* ordered In0.6Sc0.4N (space group R-3m, No. 166): PBEsol elastic stiffness c33 349.9 GPa, elastic stiffness c44 90.78 GPa
* Cu2InGaO4 (space group P-3m1, No. 164): PBE+U+D3(BJ) elastic stiffness c33 371.2 GPa, elastic stiffness c44 14.85 GPa, Poisson's ratio ν_H in the Hill approximation 0.370, longitudinal sound velocity v_l (polycrystalline) 5.414 km s⁻¹, transverse wave speed c_T in a polycrystalline solid 2.461 km s⁻¹, Debye temperature Θ_D from the average sound velocity 354.8 K
* NaSnSb (space group P6_3mc, No. 186): RPBE elastic stiffness c33 23.40 GPa, elastic stiffness c44 9.22 GPa, Poisson's ratio ν_H in the Hill approximation 0.276, longitudinal sound velocity v_l (polycrystalline) 2.936 km s⁻¹, transverse wave speed c_T in a polycrystalline solid 1.632 km s⁻¹, Debye temperature Θ_D from the average sound velocity 166.3 K
* SnPtS4 (space group P3m1, No. 156): r²SCAN+D3(BJ) elastic stiffness c33 30.38 GPa, elastic stiffness c44 10.78 GPa, Poisson's ratio ν_H in the Hill approximation 0.243
* ordered W0.5Mo0.5S2 (space group P-3m1, No. 164): rVV10 elastic stiffness c33 57.03 GPa, elastic stiffness c44 14.06 GPa, Poisson's ratio ν_H in the Hill approximation 0.238
* ordered AlP0.5Sb0.5 (space group P-4m2, No. 115): PBE+D4 elastic stiffness c33 101.3 GPa, elastic stiffness c44 47.17 GPa, Poisson's ratio ν_H in the Hill approximation 0.265, Vickers hardness predicted by an empirical model 5.690 GPa, longitudinal sound velocity v_l (polycrystalline) 5.787 km s⁻¹, transverse wave speed c_T in a polycrystalline solid 3.273 km s⁻¹
* silicon diselenide (space group P3_221, No. 154): PBEsol elastic stiffness c33 96.29 GPa, elastic stiffness c44 19.11 GPa, Poisson's ratio ν_H in the Hill approximation 0.326, longitudinal sound velocity v_l (polycrystalline) 3.195 km s⁻¹, transverse wave speed c_T in a polycrystalline solid 1.624 km s⁻¹, Debye temperature Θ_D from the average sound velocity 185.9 K
* SnSi3 (space group P3m1), on the lattice of GeSi3: PBE elastic stiffness c33 223.3 GPa, elastic stiffness c44 32.98 GPa
* BaCaHf2O6 (space group P4/mmm, No. 123): r2SCAN elastic stiffness c33 357.1 GPa, elastic stiffness c44 71.21 GPa, Poisson's ratio ν_H in the Hill approximation 0.265, longitudinal sound velocity v_l (polycrystalline) 6.369 km s⁻¹, transverse wave speed c_T in a polycrystalline solid 3.604 km s⁻¹, Debye temperature Θ_D from the average sound velocity 494.2 K
* B2NAs (space group P-4m2): GFN1-xTB (tight binding) elastic stiffness c33 404.9 GPa, elastic stiffness c44 185.2 GPa, Poisson's ratio ν_H in the Hill approximation 0.194, Vickers hardness predicted by an empirical model 25.38 GPa, longitudinal sound velocity v_l (polycrystalline) 9.609 km s⁻¹, transverse wave speed c_T in a polycrystalline solid 5.918 km s⁻¹
* magnesium dichloride (space group P6_3/mmc, No. 194): PBEsol elastic stiffness c33 143.0 GPa, elastic stiffness c44 15.14 GPa
* paraelectric lithium tantalate: PBEsol elastic stiffness c33 283.6 GPa, elastic stiffness c44 113.1 GPa
* rhombohedral potassium niobium oxide: PBEsol elastic stiffness c33 239.7 GPa, elastic stiffness c44 37.04 GPa, Poisson's ratio ν_H in the Hill approximation 0.337, longitudinal sound velocity v_l (polycrystalline) 6.532 km s⁻¹, transverse wave speed c_T in a polycrystalline solid 3.238 km s⁻¹, Debye temperature Θ_D from the average sound velocity 462.1 K
* BaLi2Se2 (space group I4/mmm): PBEsol elastic stiffness c33 71.73 GPa, elastic stiffness c44 21.74 GPa, Poisson's ratio ν_H in the Hill approximation 0.248, longitudinal sound velocity v_l (polycrystalline) 4.013 km s⁻¹, transverse wave speed c_T in a polycrystalline solid 2.323 km s⁻¹, Debye temperature Θ_D from the average sound velocity 272.9 K
* Th2PO2I (space group P4mm): r2SCAN elastic stiffness c33 38.78 GPa, elastic stiffness c44 25.18 GPa, Poisson's ratio ν_H in the Hill approximation 0.198, longitudinal sound velocity v_l (polycrystalline) 3.438 km s⁻¹, transverse wave speed c_T in a polycrystalline solid 2.109 km s⁻¹, Debye temperature Θ_D from the average sound velocity 245.5 K
* wurtzite GaAs (space group P63mc): LDA elastic stiffness c33 161.5 GPa, elastic stiffness c44 35.97 GPa, Poisson's ratio ν_H in the Hill approximation 0.249, Vickers hardness predicted by an empirical model 6.705 GPa, longitudinal sound velocity v_l (polycrystalline) 4.973 km s⁻¹, transverse wave speed c_T in a polycrystalline solid 2.876 km s⁻¹; vs lab value: GaAs (F-43m): Poisson's ratio = 0.244 (isotropic average of measured elastic constants), longitudinal speed of sound = 5.15 km/s (acoustic velocity for backward Brillouin scattering), transverse speed of sound = 3.35 km/s (300 K); GaAs (phase not stated): Knoop hardness = 750 kgf/mm² (single crystal, 25 g indentation load)
* PtPbSeTe (space group P4/mmm): PBEsol elastic stiffness c33 176.3 GPa, elastic stiffness c44 12.20 GPa, Poisson's ratio ν_H in the Hill approximation 0.328
* NaAsSe2 (space group R-3m, No. 166): r2SCAN elastic stiffness c33 68.92 GPa, elastic stiffness c44 27.21 GPa, Poisson's ratio ν_H in the Hill approximation 0.232, longitudinal sound velocity v_l (polycrystalline) 4.293 km s⁻¹, transverse wave speed c_T in a polycrystalline solid 2.536 km s⁻¹, Debye temperature Θ_D from the average sound velocity 293.9 K
* ZrSSe (space group P3m1): LDA elastic stiffness c33 48.52 GPa, elastic stiffness c44 13.47 GPa, Poisson's ratio ν_H in the Hill approximation 0.218
* HgP2 (space group P43212): PBEsol elastic stiffness c33 114.0 GPa, elastic stiffness c44 36.22 GPa, Poisson's ratio ν_H in the Hill approximation 0.288, longitudinal sound velocity v_l (polycrystalline) 4.130 km s⁻¹, transverse wave speed c_T in a polycrystalline solid 2.252 km s⁻¹, Debye temperature Θ_D from the average sound velocity 264.4 K
* AgSbS2 (space group R3m): r2SCAN elastic stiffness c33 137.8 GPa, elastic stiffness c44 2.16 GPa, Poisson's ratio ν_H in the Hill approximation 0.421, longitudinal sound velocity v_l (polycrystalline) 3.828 km s⁻¹, transverse wave speed c_T in a polycrystalline solid 1.411 km s⁻¹, Debye temperature Θ_D from the average sound velocity 166.4 K
* KTlIn2C2 (space group P-6m2, No. 187): PBEsol elastic stiffness c33 63.54 GPa, elastic stiffness c44 18.43 GPa
* HgZnSiS4 (space group I-4, No. 82), with the lattice vectors of HgZnSiSe4: PBE elastic stiffness c33 44.98 GPa, elastic stiffness c44 24.85 GPa
* gallium(III) nitride: PBEsol elastic stiffness c33 382.9 GPa, elastic stiffness c44 92.23 GPa, Poisson's ratio ν_H in the Hill approximation 0.259, Vickers hardness predicted by an empirical model 16.34 GPa, longitudinal sound velocity v_l (polycrystalline) 7.376 km s⁻¹, transverse wave speed c_T in a polycrystalline solid 4.205 km s⁻¹; vs lab value: C33 = 398 GPa (wurtzite), C44 = 105 GPa (wurtzite, single crystal, bulk), Poisson's ratio = 0.18 (single crystal, 298 K), Knoop hardness = 10.8 GPa (wurtzite, 300 K), longitudinal speed of sound = 7.799 km/s (single crystal, average of measured single-crystal elastic constants), transverse speed of sound = 4.444 km/s (single crystal, average of measured single-crystal elastic constants)